First-principles data

## tellurobismuthite (Bi2Te3), at 4.5 GPa
r²SCAN+D3(BJ) results
remark: without LO-TO splitting
highest optical phonon frequency at Γ: 156 cm^-1
lab value: Bi2Te3 (R-3m) at ambient pressure: highest zone-centre phonon = 137.6 cm⁻¹ (4 K, Raman scattering)

## NbMo2C2 (R-3m, no. 166)
PET-OMAD-S (machine-learned potential) results
remark: without LO-TO splitting
highest optical phonon frequency at Γ: 638 cm^-1

## Y4C3 (I-43d, no. 220)
DFT-PBEsol results
remark: without LO-TO splitting
highest optical phonon frequency at Γ: 514 cm^-1

## ordered KLiSe0.5Te0.5 (P4mm, no. 99), +2.4% uniaxial strain along [110]
HISS results
remark: without LO-TO splitting
highest optical phonon frequency at Γ: 349 cm^-1

## GaNbO4 (I-4)
PET-OMAD-S (machine-learned potential) results
remark: without LO-TO splitting
highest optical phonon frequency at Γ: 1009 cm^-1

## Cu3AsS4 (I-42m, no. 121), +3% uniaxial strain along [100]
MACE-MPA-0 (machine-learned potential) results
remark: without LO-TO splitting
highest optical phonon frequency at Γ: 285 cm^-1

## SrPt2GaAl (I-4m2, no. 119)
HSE03 results
remark: without LO-TO splitting
highest optical phonon frequency at Γ: 270 cm^-1

## scheelite LuVO4
DFT-HSE06 results
remark: without LO-TO splitting
highest optical phonon frequency at Γ: 874 cm^-1
lab value: highest zone-centre phonon = 830 cm⁻¹ (Raman)

## Cu3Au-type VIr3, -1.5% uniaxial strain along [001]
optB88-vdW results
remark: without LO-TO splitting
highest optical phonon frequency at Γ: 184 cm^-1

## Rb2AgRhH6 (P-3m1)
DFT-r2SCAN results
remark: without LO-TO splitting
highest optical phonon frequency at Γ: 1828 cm^-1

## Y2CuAgC (P4/mmm)
DFT-PBEsol results
remark: without LO-TO splitting
highest optical phonon frequency at Γ: 703 cm^-1

## CaCu2SiS4 (I-42m)
optPBE-vdW results
remark: without LO-TO splitting
highest optical phonon frequency at Γ: 488 cm^-1

## Ir2Si (Fm-3m, no. 225)
DFT-r2SCAN results
remark: without LO-TO splitting
highest optical phonon frequency at Γ: 386 cm^-1

## Ba3PdO4 (I4/mmm, no. 139)
DFT-HSE06 results
remark: without LO-TO splitting
highest optical phonon frequency at Γ: 604 cm^-1

## Cd3HgZn2Te6 (Cm, no. 8), +3% biaxial strain in the (100) plane
DFT-r2SCAN results
remark: without LO-TO splitting
highest optical phonon frequency at Γ: 168 cm^-1

## LiIn2SbTe2 (I-4m2, no. 119)
DFT-PBEsol results
remark: without LO-TO splitting
highest optical phonon frequency at Γ: 334 cm^-1

## Ta2W4Ru (R-3m, no. 166)
DFT-PBEsol results
remark: without LO-TO splitting
highest optical phonon frequency at Γ: 192 cm^-1

## NbRuCo2 (P4/mmm), on the lattice of VRuCo2
DFT-HSE06 results
remark: doubtful; without LO-TO splitting
highest optical phonon frequency at Γ: 379 cm^-1

## KSnClI2 (P21/m, no. 11)
r²SCAN+rVV10 results
remark: without LO-TO splitting
highest optical phonon frequency at Γ: 278 cm^-1

## MnSb2 (I4/mcm, no. 140)
DFT (LDA) results
remark: without LO-TO splitting
highest optical phonon frequency at Γ: 199 cm^-1

## CaZnOS (P63mc), +0.75% uniaxial strain along [11-20]
DFT-PBEsol results
remark: without LO-TO splitting
highest optical phonon frequency at Γ: 604 cm^-1

## Ga2AlBP4 (P-42m)
DFT-r2SCAN results
remark: without LO-TO splitting
highest optical phonon frequency at Γ: 579 cm^-1

## ordered TiTa0.5Nb0.5Cu4 (C2/m, no. 12)
DFT-r2SCAN results
remark: without LO-TO splitting
highest optical phonon frequency at Γ: 308 cm^-1

## HfNb5 (Cmmm, no. 65)
PET-OMat-S (machine-learned potential) results
remark: without LO-TO splitting
highest optical phonon frequency at Γ: 182 cm^-1

## ZrNbGe2Sb2 (P4mm), -3% biaxial strain in the (001) plane, other dimensions held
DFT-PBEsol results
remark: without LO-TO splitting
highest optical phonon frequency at Γ: 263 cm^-1

## Ti3Mo3Ge2Si (P-62m, no. 189), +2% uniaxial strain along [0001], other dimensions held
DFT-r2SCAN results
remark: without LO-TO splitting
highest optical phonon frequency at Γ: 440 cm^-1

## cristobalite-type BAsO4 (I-4, no. 82), -2.4% biaxial strain in the (110) plane
DFT-r2SCAN results
remark: without LO-TO splitting
highest optical phonon frequency at Γ: 984 cm^-1

## Ca2La2Ag2SeS5 (Cm)
DFT-r2SCAN results
remark: without LO-TO splitting
highest optical phonon frequency at Γ: 292 cm^-1

## tetradymite-type Bi2Te2Se (R-3m, no. 166), +5.4% shear strain between [11-20] and [1-100]
GFN1-xTB (tight binding) results
remark: without LO-TO splitting
highest optical phonon frequency at Γ: 181 cm^-1
lab value: unstrained Bi2Te2Se (ordered tetradymite, quintuple layers Te-Bi-Se-Bi-Te, R-3m): highest zone-centre phonon = 154.6 cm⁻¹ (single crystal, 10 K, Raman scattering)

## Sc3AgAl2 (P4/mmm, no. 123), on the lattice of Sc3CuAl2
DFT-r2SCAN results
remark: without LO-TO splitting
highest optical phonon frequency at Γ: 316 cm^-1

## SbB3As4 (P-4m2, no. 115)
DFT-PBEsol results
remark: without LO-TO splitting
highest optical phonon frequency at Γ: 722 cm^-1

## Rb3AgI4 (Cmmm)
PET-OMat-S (machine-learned potential) results
remark: without LO-TO splitting
highest optical phonon frequency at Γ: 159 cm^-1